Computed values

SiBr4 (space group I-42m), at 4 GPa; r2SCAN+rVV10; mean atomic volume 26 Å³ per atom [measured: SiBr4 (P21/c) at ambient pressure: volume = 33.91 Å³/atom (147 K, diffraction)]
CaCl2 (space group Fm-3m); mBEEF; mean atomic volume 26 Å³ per atom [measured: CaCl2 (Pnnm): volume = 28.09 Å³/atom (diffraction)]
RhCu4 (space group C2/m); PET-OMat-S (machine-learned potential); mean atomic volume 12 Å³ per atom
Si2GeSn (space group Cm), -1% uniaxial strain along [010]; PET-OMAD-S (machine-learned potential); mean atomic volume 25 Å³ per atom
ordered MgS0.5Se0.5 (space group R-3m), +0.5% (0001) biaxial strain; DFT (PBEsol); mean atomic volume 19 Å³ per atom
Cu2HgSiSe2Te2 (space group Fmm2); mBEEF; mean atomic volume 25 Å³ per atom
In5GaAs2Bi4 (space group C2); DFT (PBEsol); mean atomic volume 33 Å³ per atom
ordered HgS0.875Se0.125 (space group P3m1); Stillinger-Weber (force field); mean atomic volume 25 Å³ per atom
ZrVNbN3 (space group P3m1); DFT (PBEsol); mean atomic volume 10 Å³ per atom
TaCuAl4 (space group P4/mmm); MACE-MPA-0 (machine-learned potential); mean atomic volume 17 Å³ per atom
LaSF (space group Pnma); DFT (PBEsol); mean atomic volume 22 Å³ per atom [measured: LaSF (P4/nmm): volume = 18.96 Å³/atom (diffraction)]
Au2ZnSiTe4 (space group I-4); HSE06 hybrid DFT; mean atomic volume 29 Å³ per atom